Computed values

We ran PBEsol on the (101) tetragonal ZrO2 surface (film 5.9 angstroms in thickness) and found that its ionisation energy is 6.66 eV.

When the (001) anosovite-type Ta3N5 surface (film 5.2 angstroms in thickness) is calculated with r²SCAN, the ionisation energy is 5.44 eV. Experiment gives Ta3N5 (orthorhombic, Cmcm) an ionisation energy of 6.2 eV (nanostructure, UPS).

When the (100) surface of MgZnO2 (space group Pmn21) (6.5 Å film) is calculated with HSE06@PBE, the ionisation energy is 7.24 eV.

We ran PBEsol on the (10-10) surface of wurtzite GaAs (space group P63mc) (3.5 Å film) and found that its ionisation energy is 5.32 eV. Experiment gives GaAs (F-43m) an ionisation energy of 5.56 eV.

When a freestanding sheet of hexagonal BN (space group #187) (number of layers: 1) is calculated with LDA, the ionisation energy is 6.08 eV.

When the (10-10) trigonal Sc2InGaO6 surface (space group #164) (film 11.7 angstroms in thickness) is calculated with PBEsol, the ionisation energy is 5.41 eV.

We ran r²SCAN on the (100) perovskite BaZrS3 surface (space group #62) (film 7.1 angstroms in thickness) and found that its ionisation energy is 6.22 eV.

When the (010) monoclinic SnGeSi surface (space group #8) (H-terminated 8.4 Å slab) is calculated with PBE, the ionisation energy is 4.64 eV.

When the (100) surface of LiInO2 (space group I41/amd) (8.7 Å film) is calculated with PBE, the ionisation energy is 5.58 eV.

When the (100) tetragonal Cs2PdI6 surface (space group #139) (film 4.6 angstroms in thickness) is calculated with HSE06@PBE, the ionisation energy is 6.37 eV.

When the (110) zinc-blende ZnSe surface (film 17.9 angstroms in thickness) is calculated with PBEsol, the ionisation energy is 5.65 eV. Measurements on it find an ionisation energy of 6.82 eV ((110) face, photothreshold).

We ran PBEsol on the (100) monoclinic ordered Mg0.8Zn0.2O surface (space group #12) (film 17.2 angstroms in thickness) and found that its ionisation energy is 4.32 eV.

When the (010) orthorhombic CaCl2 surface (space group #58) (film 6.5 angstroms in thickness) is calculated with PBEsol, the ionisation energy is 7.73 eV.

We ran r²SCAN on the (001) pyrite-type RuS2 surface (film 11.2 angstroms in thickness) and found that its ionisation energy is 5.18 eV.

When the (110) zinc-blende HgSe surface (space group #216) (film 8.7 angstroms in thickness) is calculated with r²SCAN, the ionisation energy is 5.54 eV. In experiments on HgSe (F-43m), the ionisation energy is 5.8 eV (photoelectric threshold).

When the (100) surface of CsO3Cl (space group Pmn21) (13.1 Å film) is calculated with PBE, the ionisation energy is 6.29 eV.

We ran PBE+D3(BJ) on a freestanding sheet of monoclinic BiSb5Te9 (space group #8) (2L) and found that its ionisation energy is 4.70 eV.

We ran WC on a (110) thin film of TlI (thickness ~15 Å, K replacing the outermost Tl atoms) and found that its ionisation energy is 4.88 eV.

We ran LAK on the (11-20) surface of Al2AsBi (space group P3m1) (6.4 Å film) and found that its ionisation energy is 4.77 eV.

When the (001) rock-salt SnTe surface (film 15.7 angstroms in thickness) is calculated with PBEsol, the ionisation energy is 4.12 eV.

When a sheet of Si3H (with Br for the outermost H) is calculated with LDA, the ionisation energy is 5.28 eV.

When a freestanding sheet of rhombohedral BiSbSTe2 (space group #160) (number of layers: 1) is calculated with HSE06@PBE (remark: doubtful), the ionisation energy is 5.30 eV.

When the (100) monoclinic ordered Hf0.5Zr0.5O2 surface (space group #4) (film 10.1 angstroms in thickness) is calculated with PBE, the ionisation energy is 7.04 eV.

We ran r2SCAN+rVV10 on a sheet of 4H-PbI2 (space group P63mc) (3 layers) and found that its ionisation energy is 6.47 eV.